With DFT (r2SCAN), we obtain for Li2CrOF5 (Cm, #8) (remark: without LO-TO splitting) a highest-frequency Γ mode without LO–TO splitting of 1052 cm-1.

Calculations on RhNi2Zn3 (P4/mmm) with DFT-PBEsol (remark: without LO-TO splitting) yield a highest-frequency Γ mode without LO–TO splitting of 246 cm-1.

Calculations on Cs2BaPtO4 (I-4m2, #119) with hybrid DFT (HSE06) (remark: without LO-TO splitting) yield a highest-frequency Γ mode without LO–TO splitting of 719 cm-1.

With DFT (r2SCAN), we obtain for La3O4At (P4/mmm) (remark: without LO-TO splitting) a highest-frequency Γ mode without LO–TO splitting of 509 cm-1.

Calculations on Ti3Co (Immm, #71) (under +1.5% shear between [100] and [001]) with DFT-PBEsol (remark: without LO-TO splitting) yield a highest-frequency Γ mode without LO–TO splitting of 315 cm-1.

Calculations on Rb4HCl2Br (P2/m, #10) (uniaxial strain ε = -1% along [100]) with hybrid DFT (HSE06) (remark: without LO-TO splitting) yield a highest-frequency Γ mode without LO–TO splitting of 435 cm-1.

With SevenNet-l3i5 (machine-learned potential), we obtain for La2OSeF2 (R-3m, #166) (remark: without LO-TO splitting) a highest-frequency Γ mode without LO–TO splitting of 458 cm-1.

With DFT (r2SCAN), we obtain for LaTaO4 (P2/c) (remark: without LO-TO splitting) a highest-frequency Γ mode without LO–TO splitting of 795 cm-1. In experiments on LaTaO4 (P21/c), the highest zone-centre phonon is 832 cm⁻¹ (polycrystal, 97.5% dense, infrared reflectivity fit).

With PET-OMAD-S (machine-learned potential), we obtain for Zr5TaC2N4 (P-6m2, #187) (remark: without LO-TO splitting) a highest-frequency Γ mode without LO–TO splitting of 675 cm-1.

Calculations on CoPt5 (P-62m) with SevenNet-0 (machine-learned potential) (remark: without LO-TO splitting) yield a highest-frequency Γ mode without LO–TO splitting of 124 cm-1.

Calculations on Nb3Ru4Cu (I4/mmm, #139) with hybrid DFT (HSE06) (remark: without LO-TO splitting) yield a highest-frequency Γ mode without LO–TO splitting of 288 cm-1.

Calculations on Co3Cu2Ge (Cmmm, #65) with DFT-PBEsol (remark: without LO-TO splitting) yield a highest-frequency Γ mode without LO–TO splitting of 291 cm-1.

Calculations on CaAu2GeS4 (I222, #23) (same cell size and shape as CaAg2GeS4) with DFT-PBEsol (remark: without LO-TO splitting) yield a highest-frequency Γ mode without LO–TO splitting of 371 cm-1.

With r2SCAN+D3(BJ), we obtain for NbMoSSe3 (P3m1, #156) (remark: without LO-TO splitting) a highest-frequency Γ mode without LO–TO splitting of 421 cm-1.

Calculations on silver aluminum oxide (P3m1, #156) with DFT (r2SCAN) (remark: without LO-TO splitting) yield a highest-frequency Γ mode without LO–TO splitting of 681 cm-1. Measurements on AgAlO2 (3-layer polytype, R-3m) find a highest zone-centre phonon of 711 cm⁻¹ (powder, Raman).

Calculations on In4BiSb3 (I4mm, #107) (1.5 GPa) with DFT-PBEsol (remark: without LO-TO splitting) yield a highest-frequency Γ mode without LO–TO splitting of 144 cm-1.

Calculations on Mg3CdO4 (R-3m, #166) with DFT-PBEsol (remark: without LO-TO splitting) yield a highest-frequency Γ mode without LO–TO splitting of 614 cm-1.

With DFT (r2SCAN), we obtain for CsK2BiF6 (R3, #146) (1.5 GPa) (remark: without LO-TO splitting) a highest-frequency Γ mode without LO–TO splitting of 433 cm-1.

With DFT-PBEsol, we obtain for L12 CoPt3 ((001)-plane biaxial strain: -3%) (remark: without LO-TO splitting) a highest-frequency Γ mode without LO–TO splitting of 226 cm-1.

Calculations on Zr2PdBi3 (P-4m2, #115) (same cell size and shape as Zr2PdSb3) with PET-MAD-S 1.6 (machine-learned potential) (remark: without LO-TO splitting) yield a highest-frequency Γ mode without LO–TO splitting of 195 cm-1.

With PET-OMAD-S (machine-learned potential), we obtain for Cu3Sn (P63/mmc, #194) (remark: without LO-TO splitting) a highest-frequency Γ mode without LO–TO splitting of 215 cm-1.

With GFN1-xTB (tight binding), we obtain for Sn4SiGe3 (Pmm2, #25) (under +2.25% shear between [001] and [100]) (remark: without LO-TO splitting) a highest-frequency Γ mode without LO–TO splitting of 292 cm-1.

With DFT-PBEsol, we obtain for Mg2HgZn2Se5 (R3m, #160) (uniaxial strain ε = +3% along [11-20]) (remark: without LO-TO splitting) a highest-frequency Γ mode without LO–TO splitting of 315 cm-1.

With HISS, we obtain for TaNiCu4 (F-43m, #216) (same cell size and shape as TaPtCu4) (remark: without LO-TO splitting) a highest-frequency Γ mode without LO–TO splitting of 382 cm-1.